Computed values

- VInO2 (R-3m): MS-B86bl volume per atom 13.4 Å^3/atom
- AgCuAl (Fmmm): SevenNet-0 (machine-learned potential) volume per atom 15.6 Å^3/atom
- ScGa2 (P6/mmm): OFR2 volume per atom 17.2 Å^3/atom; vs experiment: ScGa2 (Imma): volume 18.06 Å³/atom (diffraction)
- CsGaSe2 (C2/c): r²SCAN volume per atom 35.0 Å^3/atom
- Co4Ni2Al5In (I4/mmm): BEEF-vdW volume per atom 12.5 Å^3/atom
- HfCu2 (P6/mmm), +0.75% biaxial strain in the (0001) plane: r²SCAN+SOC volume per atom 14.9 Å^3/atom
- Zr6NiInGa (P-6): OFR2 volume per atom 20.3 Å^3/atom
- PoCl (C2/m), +0.75% equibiaxial strain in (001): r²SCAN+D3(BJ) volume per atom 31.3 Å^3/atom
- lithium indium oxide (R-3m): MACE-MPA-0 (machine-learned potential) volume per atom 11.3 Å^3/atom
- tin dioxide (Pbca), +0.5% equibiaxial strain in (001): r²SCAN+rVV10 volume per atom 10.9 Å^3/atom; vs experiment: unstrained SnO2 (P42/mnm): volume 11.91 Å³/atom (diffraction)
- Al2TeSBr2 (P-1): rVV10 volume per atom 29.6 Å^3/atom
- Na2ZnSiSe2S2 (C2): MACE-MPA-0 (machine-learned potential) volume per atom 23.9 Å^3/atom
- Cd2Zn3Se3Te2 (R3m), -1% equibiaxial strain in (11-20): PBEsol volume per atom 26.5 Å^3/atom
- cubic sodium antimonide, uniaxially strained by -0.5% along [001]: HSE06 volume per atom 25.9 Å^3/atom; vs experiment: unstrained Na3Sb (P63/mmc): volume 29.48 Å³/atom (diffraction)
- Na2RaSiS4 (I-42m): PBEsol volume per atom 24.7 Å^3/atom
- In4AlSb5 (Imm2): r²SCAN volume per atom 33.9 Å^3/atom
- Fr3CsPt2H4 (Amm2): PET-MAD-S 1.6 (machine-learned potential) (remark: doubtful: it relaxed to a cell whose proportions differ from the given one's by over 8%) volume per atom 28.8 Å^3/atom
- PtO2F (C222_1): r²SCAN (remark: doubtful: two programs disagree under PBEsol) volume per atom 13.5 Å^3/atom
- LaAg3Al2 (P6/mmm): HSE06 volume per atom 20.5 Å^3/atom; vs experiment: volume 20.21 Å³/atom (diffraction)
- wurtzite mercury sulfide: PBEsol volume per atom 25.4 Å^3/atom; vs experiment: HgS (F-43m): volume 25.05 Å³/atom (diffraction)
- zinc-blende ZnSe, under an applied pressure of 2 GPa: r²SCAN volume per atom 22.1 Å^3/atom; vs experiment: ZnSe (F-43m) at ambient pressure: volume 22.76 Å³/atom (diffraction)
- SnGe3C4 (Amm2): SOGGA11 volume per atom 13.5 Å^3/atom
- Al3GaC2O2 (Fmm2): HISS volume per atom 11.2 Å^3/atom
- NaLi2AcP2 (P-3m1): HSEsol volume per atom 19.7 Å^3/atom